Crystal, Symmetry, System, Method, Cell volume per atom [Å³ per atom], observed
Bi₃Se₄Br, C2/m, -, SevenNet-l3i5+D3(BJ) (machine-learned potential), 28.2, -
K₂TlScBr₆, Fm3̄m, -, PET-OMat-S (machine-learned potential), 39.6, -
matlockite-type BiOI, -, (001)-plane biaxial strain: +1.6%, r²SCAN+D3(BJ), 24.9, "unstrained BiOI (P4/nmm): volume 24.34 Å³/atom (295 K, diffraction)"
cubic BiAlO₃, -, -, PBE, 10.9, -
ordered Ti₀.₅Zr₀.₅N, P6̄m2, (101̄0)-plane biaxial strain: +1%, LDA, 10.5, -
AlBN₂, P6̄m2, -, LDA, 11.9, -
Sr₆N₂PSb, P4/mmm, -, PET-OMat-S (machine-learned potential), 27.4, -
LaBiAl₂O₆, I4̄2m, uniaxially strained by -1.5% along [001], r2SCAN, 10.7, -
spinel MgGa2O4, Fd-3m, -, PBEsol, 10.4, -
TaNbO₅, Pmn2₁, -, PET-MAD-S 1.6 (machine-learned potential), 13.9, -
CdZnSe2, R3m, -, PET-OMAD-S (machine-learned potential), 25.2, -
ordered KTa₀.₅Nb₀.₅O₃, R3m, (0001)-plane biaxial strain: -2.25%, LDA, 12.0, -
PbGe₅, P2₁, (001)-plane biaxial strain: +1%, SevenNet-l3i5 (machine-learned potential), 24.1, -
TiMo₃N₄, P2/m, -, PET-MAD-S 1.6 (machine-learned potential), 10.0, -
WC-type MoN, P-6m2, -, MACE-MPA-0 (machine-learned potential), 9.9, MoN (P63mc): volume 10.01 Å³/atom (diffraction)
orthorhombic Ca₂Si, -, -, PBE+D3(BJ), 27.0, -